DFT results

rock-salt GaTe in Fm-3m, +2.25% biaxial strain in the (001) plane / GGA-PBEsol / electronic DOS in a window of about ±0.2 eV centered on the Fermi energy: 0.423 states/eV per atom / Fermi-surface average of v_F: 10.66 10⁵ m/s / elastic strain energy: 7.513 meV atom⁻¹ / mean biaxial stress (tension positive): 2.300 GPa
Si5C2Ge3 in R3m / HSE12s / electronic DOS in a window of about ±0.2 eV centered on the Fermi energy: 0.077 states/eV per atom
Fe3Ge in Fm-3m, -2.4% uniaxial strain along [111] / r²SCAN / electronic DOS in a window of about ±0.2 eV centered on the Fermi energy: 0.751 states/eV per atom / Fermi-surface average of v_F: 3.638 10⁵ m/s / spin polarization near E_F: -49.33 % / maximum spin magnetic moment on a single atom: 2.704 Bohr magnetons / elastic strain energy: 5.089 meV atom⁻¹ / uniaxial normal stress (compression negative): -6.227 GPa [observed: unstrained Fe3Ge (Pm-3m): ordered moment = 2.2 μB (for Fe, magnetization and Mossbauer spectroscopy)]
PdNi2InSb in P3m1 / MS-PBEl / electronic DOS in a window of about ±0.2 eV centered on the Fermi energy: 0.506 states/eV per atom
AgAu2In in I4/mmm, no. 139 / rMS-RPBEl / electronic DOS in a window of about ±0.2 eV centered on the Fermi energy: 0.301 states/eV per atom / Fermi-surface average of v_F: 12.44 10⁵ m/s
GaSiZr4 in I422, no. 97 / LDA / electronic DOS in a window of about ±0.2 eV centered on the Fermi energy: 0.778 states/eV per atom
SrCa2Al in P4/mmm / OFR2 / electronic DOS in a window of about ±0.2 eV centered on the Fermi energy: 0.881 states/eV per atom / Fermi-surface average of v_F: 4.141 10⁵ m/s
BaIrO6Si in P312, no. 149 / r²SCAN / electronic DOS in a window of about ±0.2 eV centered on the Fermi energy: 0.197 states/eV per atom / maximum spin magnetic moment on a single atom: 1.266 Bohr magnetons
HfMoN4Ti2 in Pmmm, no. 47 / r2SCAN+D3(BJ)-ATM / electronic DOS in a window of about ±0.2 eV centered on the Fermi energy: 0.432 states/eV per atom
Ti4N3 in Cmmm / optB88-vdW / electronic DOS in a window of about ±0.2 eV centered on the Fermi energy: 0.536 states/eV per atom
AlAsP4Sb4 in I-4m2, no. 119 / SCAN+rVV10 / electronic DOS in a window of about ±0.2 eV centered on the Fermi energy: 0.336 states/eV per atom
Y2GeS in R-3m / GGA-PBEsol / electronic DOS in a window of about ±0.2 eV centered on the Fermi energy: 0.297 states/eV per atom / Fermi-surface average of v_F: 4.446 10⁵ m/s / modulus of rigidity (Hill average): 42.92 GPa / VRH-averaged elastic modulus E: 109.0 GPa / second-order elastic constant C11: 122.9 GPa / second-order elastic constant C12: 53.93 GPa
MoTa2Ti in Fm-3m, no. 225, on the lattice of TiV2Mo / rSCAN / electronic DOS in a window of about ±0.2 eV centered on the Fermi energy: 1.173 states/eV per atom / Fermi-surface average of v_F: 5.530 10⁵ m/s
Mg3S4Sn in P4/mmm, no. 123 / r2SCAN-L / electronic DOS in a window of about ±0.2 eV centered on the Fermi energy: 0.019 states/eV per atom
PdAg7 in Fm-3m / r²SCAN / electronic DOS in a window of about ±0.2 eV centered on the Fermi energy: 0.230 states/eV per atom
Hf2Ti2C in P-3m1, on the lattice of Hf2Ti2O / MGGAC / electronic DOS in a window of about ±0.2 eV centered on the Fermi energy: 0.549 states/eV per atom
Ag3BaLu2 in P4/mmm, no. 123 / HSE / electronic DOS in a window of about ±0.2 eV centered on the Fermi energy: 0.645 states/eV per atom
Ni2RhSc3 in P4/mmm, no. 123 / r²SCAN / electronic DOS in a window of about ±0.2 eV centered on the Fermi energy: 0.557 states/eV per atom / direction-averaged ω_p: 5.453 eV / Drude ħω_p (ab-plane component): 5.102 eV / free-carrier plasma energy in the c direction: 6.095 eV / ρ × λ (directional average): 9.940 10⁻¹⁶ Ω m² / ρλ perpendicular to the c-axis: 10.84 10⁻¹⁶ Ω m²
Hf2Ir3Mg in P4/mmm, no. 123, on the lattice of MgNb2Ir3 / GGA-PBEsol / electronic DOS in a window of about ±0.2 eV centered on the Fermi energy: 0.513 states/eV per atom / direction-averaged ω_p: 6.373 eV / Drude ħω_p (ab-plane component): 6.152 eV / free-carrier plasma energy in the c direction: 6.794 eV / ρ × λ (directional average): 9.209 10⁻¹⁶ Ω m² / ρλ perpendicular to the c-axis: 9.494 10⁻¹⁶ Ω m²
CuZn2Zr in F-43m, no. 216, on the lattice of ZrAuZn2 / HSE / electronic DOS in a window of about ±0.2 eV centered on the Fermi energy: 0.309 states/eV per atom / Fermi-surface average of v_F: 7.699 10⁵ m/s
NiAg2Zn3 in P4/mmm / HSE / electronic DOS in a window of about ±0.2 eV centered on the Fermi energy: 0.305 states/eV per atom
IrTi in Cmmm, no. 65 / r2SCAN+rVV10 / electronic DOS in a window of about ±0.2 eV centered on the Fermi energy: 0.646 states/eV per atom / Fermi-surface average of v_F: 3.744 10⁵ m/s
CaCuGaSr in R3m, no. 160 / r2SCAN+rVV10 / electronic DOS in a window of about ±0.2 eV centered on the Fermi energy: 0.750 states/eV per atom / Fermi-surface average of v_F: 3.931 10⁵ m/s
MgRh5 in P-62m, no. 189, on the lattice of MgCu5 / HSE / electronic DOS in a window of about ±0.2 eV centered on the Fermi energy: 0.492 states/eV per atom